First-principles data

| crystal | space group | system | functional | remark | result | experimental value |
|---|---|---|---|---|---|---|
| Mo₃WS₇Se | P3m1 | - | PBE+D3(BJ) | - | lattice constant a 3.165 Å; c-axis length 24.37 Å | - |
| NiAs-type ScTe | P63/mmc | S substituting for Te, under +1% of biaxial strain in the (0001) plane, 25% S | PBEsol | - | lattice constant a 4.083 Å; c-axis length 6.589 Å; average distance from the dopant site to its 6 nearest neighbors 2.764 Å; change in cell volume per atom -3.959 % | - |
| PtSnS₄ | C2/m | - | r²SCAN+D3(BJ) | - | lattice constant a 12.85 Å; unit-cell parameter b 3.599 Å; c-axis length 6.225 Å | - |
| Pd₂TeSe₃ | P2₁ | - | PBEsol | - | lattice constant a 6.261 Å; unit-cell parameter b 6.251 Å; c-axis length 6.270 Å; density 7.814 g/cm³; ⟨dNN⟩ 2.560 Å; β angle of the conventional unit cell 90.91 degrees | - |
| Zn₂STe | P3m1 | aluminum-for-zinc substitution (next to 4 Te), 6.25% Al | r²SCAN | - | lattice constant a 4.091 Å; c-axis length 13.38 Å; average distance from the dopant site to its 4 nearest neighbors 2.615 Å; change in cell volume per atom 1.261 % | - |
| ZnHgCd₃Te₅ | Cm | - | PBEsol | - | lattice constant a 15.00 Å; unit-cell parameter b 4.528 Å; c-axis length 11.10 Å | - |
| Cr₃LiO₈ | Pnnm | - | r²SCAN | not the ground state | lattice constant a 6.223 Å; unit-cell parameter b 8.204 Å; c-axis length 5.447 Å | - |
| Ga₄Se₃S | P3m1 | zinc-for-gallium substitution (site 3 of 4), under -2.4% of biaxial strain in the (0001) plane, 1 in 16 | PBE+D3(BJ) | - | lattice constant a 3.639 Å; c-axis length 15.62 Å; average distance from the dopant site to its 4 nearest neighbors 2.411 Å; change in cell volume per atom -2.543 % | - |
| NbTaP₂ | Imm2 | zirconium-for-tantalum substitution, 1 in 9 | PBEsol | - | lattice constant a 3.309 Å; unit-cell parameter b 3.331 Å; c-axis length 11.34 Å; average distance from the dopant site to its 6 nearest neighbors 2.568 Å; change in cell volume per atom 0.908 % | - |
| B1 lead monoselenide | - | - | r²SCAN | - | lattice constant a 6.182 Å; density 8.046 g/cm³; ⟨dNN⟩ 3.091 Å; mean bond length at the Se site for 6-fold coordination 3.091 Å | a = 6.13 Å (cubic), density = 8.1 g/cm³ (clausthalite, cubic, single crystal) |
| ZnMgO₂ | Pmn2₁ | under +2% of biaxial strain in the (001) plane ({0001} on the underlying hexagonal axes) | PBEsol | - | lattice constant a 3.334 Å; unit-cell parameter b 5.719 Å; c-axis length 5.035 Å | - |
| NiSi₃P₄ | I4̄2m | arsenic-for-silicon substitution (site 2 of 2), 1 in 12 | r²SCAN | - | lattice constant a 5.185 Å; c-axis length 10.35 Å; average distance from the dopant site to its 4 nearest neighbors 2.360 Å; change in cell volume per atom 0.789 % | - |
| Si₃Ge₂Sn | P3m1 | - | PBEsol | - | lattice constant a 4.029 Å; c-axis length 19.77 Å | - |
| Sn₂GeSiO₈ | C2/m | - | PBE | - | lattice constant a 9.165 Å; unit-cell parameter b 6.068 Å; c-axis length 4.604 Å; density 6.047 g/cm³; ⟨dNN⟩ 1.878 Å; β angle of the conventional unit cell 91.18 degrees | - |
| Al₂CuIr | Pmmm | silicon-for-aluminum substitution, under -3% of biaxial strain in the (100) plane, 6.25% Si | PBE | - | lattice constant a 2.907 Å; unit-cell parameter b 3.189 Å; c-axis length 5.851 Å; average distance from the dopant site to its 14 nearest neighbors 2.766 Å; change in cell volume per atom 0.980 % | - |
| Bi₃SbS₂Te₄ | Cm | - | r²SCAN+D3(BJ) | - | lattice constant a 7.355 Å; unit-cell parameter b 4.246 Å; c-axis length 20.13 Å | - |
| beta-PbO | Pbcm | - | PBE+D3(BJ) | - | lattice constant a 5.874 Å; unit-cell parameter b 5.533 Å; c-axis length 4.790 Å; density 9.524 g/cm³; ⟨dNN⟩ 2.256 Å; mean layer spacing 5.874 Å | a = 5.891, b = 5.489, c = 4.775 Å (diffraction, on the paper's own axes), density = 9.642 g/cm³ (orthorhombic) |
| Cd₄MgO₅ | C2/m | - | PBEsol | - | lattice constant a 10.87 Å; unit-cell parameter b 3.250 Å; c-axis length 8.042 Å | - |
| shandite-type Pb₂Rh₃Se₂ | - | sulfur-for-selenium substitution, 1 in 8 | PBEsol | - | lattice constant a 5.717 Å; c-axis length 14.33 Å; average distance from the dopant site to its 3 nearest neighbors 2.283 Å; change in cell volume per atom -0.610 % | - |
| TiWHf₂O₈ | Cmmm | - | LDA | - | lattice constant a 6.638 Å; unit-cell parameter b 6.729 Å; c-axis length 6.131 Å | - |
| MgCd2HgTe4 | Amm2 | - | PBE | - | lattice constant a 4.673 Å; unit-cell parameter b 9.320 Å; c-axis length 13.20 Å; density 5.548 g/cm³; ⟨dNN⟩ 2.847 Å; mean bond length at the Hg site for 4-fold coordination 2.873 Å | - |
| Al₂GaInSbAs₃ | Pm | - | PBEsol | - | lattice constant a 7.238 Å; unit-cell parameter b 4.147 Å; c-axis length 7.240 Å | - |
| TiSnSe4 | P3m1 | - | PBE+D3(BJ) | - | lattice constant a 7.353 Å; c-axis length 11.98 Å | - |
| hcp zinc metal | - | - | PBE | - | lattice constant a 2.683 Å; c-axis length 4.819 Å; density 7.227 g/cm³; ⟨dNN⟩ 2.683 Å; mean bond length at the Zn site for 12-fold coordination 2.774 Å | a = 2.7, c = 5 Å (hexagonal), density = 7.14 g/cm³ (hexagonal close-packed) |